C4Si2TiV (No. 156) was studied in MACE-MPA-0 (machine-learned potential), where its formation enthalpy equals -0.11 eV per atom. Br5ClInSr2Tl (No. 1) was studied in GGA-PBEsol (remark: doubtful: two programs disagree under PBEsol), where its directionally averaged hole effective mass (harmonic mean) equals 5.258 m_e. Within r²SCAN, titanite-type CaGe2O5 (No. 15) (ε = -3% along [010], all other strain components zero) is found to have a softest optical mode frequency at q = 0 (negative if unstable) of 84.42 cm^-1, an orientationally averaged electronic relative permittivity εr,∞ of 3.512 and a long-wavelength index of refraction (isotropic average) of 1.874. Within PET-OMat-S+D3(BJ) (machine-learned potential), GaInS3 (No. 36) is found to have an average volume per atom of 22.2 Å^3/atom. Ag2CuTaTe4 (No. 111) (pressurized to 6 GPa) was studied in GGA-PBEsol (remark: without LO-TO splitting), where its highest phonon wavenumber at q = 0 (without LO–TO splitting) equals 228 cm^-1. Within PET-MAD-S 1.6 (machine-learned potential), InGaAl2Sb2As2 (Cm) (+2.4% uniaxial strain along [010]) is found to have an average volume per atom of 27.5 Å^3/atom. Within GGA-PBEsol, MgO5SiZr (No. 9) is found to have a static dielectric constant of 13.0. B4Cr (No. 71) ((001) plane strained biaxially by -1.6%) was studied in r²SCAN, where its average volume per atom equals 7.1 Å^3/atom. Experiment gives unstrained B4Cr (Immm) a volume of 7.48 Å³/atom (293 K, diffraction). Within GGA-PBEsol, Ga3Mg2SiY6 (No. 107) ((001) plane strained biaxially by -1.6%) is found to have an average volume per atom of 22.9 Å^3/atom. Cu3Ru2 (No. 139) was studied in HSE, where its average volume per atom equals 12.6 Å^3/atom. HfAuGa (F-43m) (+1% biaxial strain in the (001) plane) was studied in HSE, where its theoretical E_gap equals 0.76 eV. Within PET-OMAD-S (machine-learned potential), Al3GaInN5 (No. 160) ((0001) plane strained biaxially by +3%) is found to have an average volume per atom of 12.2 Å^3/atom. Ca3F3P (No. 11) was studied in GAM (remark: doubtful: it includes the strain energy of another functional's geometry), where its formation enthalpy equals -2.62 eV per atom. Within r²SCAN, AlAsInSb (No. 25) is found to have a longest center-to-vertex distance in the As coordination polyhedron of 2.664 Å. Li2Al2SSe3 (C2) was studied in PET-OMAD-S (machine-learned potential), where its average volume per atom equals 22.0 Å^3/atom. Within GGA-PBEsol, Hg3Te4Zn (No. 38) (pressurized to 1 GPa) is found to have an average volume per atom of 32.1 Å^3/atom.